[DFT-PBEsol] NiCu2, (010) film, about 11 Å thick: work function = 4.89 eV
[DFT-PBEsol] hexagonal FeTe (P63/mmc), (11-20) surface, 4.0 Å film: density of states within about 0.4 eV of the Fermi level = 1.524 states/eV per atom, spin polarisation near the Fermi level = -41.26 %, largest spin moment on one atom = 1.523 μB
[HSE06@PBE] PbSnS2 (10-10) surface (R-3m), film thickness 4.8 Å: electron affinity = 3.78 eV
[DFT-PBEsol] Si4Ge3C (P3m1): density of states within about 0.4 eV of the Fermi level = 0.134 states/eV per atom
[WC] beta-Ge3N4 (P63/m), neutral Ge vacancy, 28-atom cell: computed widest gap near the Fermi level = 1.151 eV, computed gap between filled and empty levels = 0.000 eV
[DFT-r2SCAN] wurtzite AlN (P63mc), neutral Al vacancy, under +2.4% of biaxial strain in the (0001) plane, 48-atom cell: net spin moment of the cell = 3 μB, largest spin moment on one atom = 0.483 μB
[PBEsol+D3] CdZnO2 (P3m1), neutral Zn vacancy (V_Zn) (site 2 of 2), 32-atom supercell: computed gap between filled and empty levels = 0.000 eV
[SCC-DFTB (tight binding)] 3C-Ag (001) surface, film thickness 6.1 Å: density of states within about 0.2 eV of the Fermi level = 0.376 states/eV per atom
[SevenNet-0 (machine-learned potential)] Al2B3As5 (Cm), C substituting for As (site 4 of 5), 1 in 15: substitution energy = 1.60 eV
[DFT-PBEsol] m-ZrO2: lattice constant a = 5.128 Å, lattice constant b = 5.213 Å, lattice constant c = 5.295 Å, density = 5.865 g/cm³, mean distance to the nearest neighbour = 2.083 Å, β of the conventional cell = 99.61 ° [experimental value: a = 5.151, b = 5.212, c = 5.317 Å (high-resolution neutron powder diffraction, on the paper's own axes), density = 5.68 g/cm³ (α)]
[DFT-r2SCAN] Ga2TeSe (Cm), 2D form, 1-layer-thick film (remark: doubtful: it includes the strain energy of another functional's geometry): energy of formation = -0.54 eV per atom
[DFT-PBEsol] Zn3SeTe2 (100) surface (Imm2), film thickness 6.3 Å: surface energy = 0.37 J/m²
[DFT-PBEsol] MgCd2ZnS4 (P3m1): lattice constant a = 4.006 Å, lattice constant c = 13.13 Å
[PBE+D3] Zn6TeS2Se3 (C2): hole mass (harmonic mean over directions) = 0.270 m_e, energy of mixing from Zn2SSe and Zn2TeSe in the P-4m2 structure = 4.397 meV/atom
[DFT (LDA)] B2AsSb (11-20) surface (R3m), film thickness 7.1 Å: computed smallest direct gap = 0.795 eV
[DFT-PBEsol] Al5InP3As3 (Cm) (remark: without LO-TO splitting): top optical phonon = 408 cm⁻¹
[PBE+D3(BJ)] WSeS (P-6m2), vanadium on the W site (next to 3 S and 3 Se), 8.33% V-doped (remark: doubtful): net spin moment of the cell = 0.200 μB, largest spin moment on one atom = 0.103 μB
[TPSS] MoReS2Te2 (Imm2), neutral Mo vacancy, 24-atom cell, from the pure elements (remark: doubtful: it includes the strain energy of another functional's geometry): defect formation energy = 2.68 eV
[PBEsol+SOC] Zr3Cl2F4, sheet: electron affinity = 2.89 eV
[DFT-PBEsol] ZnNiTe2 (10-10) surface (P-3m1), film thickness 7.3 Å: surface energy = 0.37 J/m²
[DFT-PBEsol] In2Ga3P5 (R3m), (11-20) surface, 4.0 Å film: ionization potential = 5.54 eV
[DFT-PBE] NbNiAl2 (100) surface (I-4m2), film thickness 3.8 Å: work function = 4.07 eV
[DFT (LDA)] rock-salt PbSe (Fm-3m): computed widest gap near the Fermi level = 0.419 eV, computed gap between filled and empty levels = 0.419 eV [experimental value: band gap = 0.28 eV (cubic)]
[rev-vdW-DF2] brucite MgH2O2 (P-3m1), 2D form, 1-layer-thick film: hole mass (harmonic mean over directions) = 1.110 m_e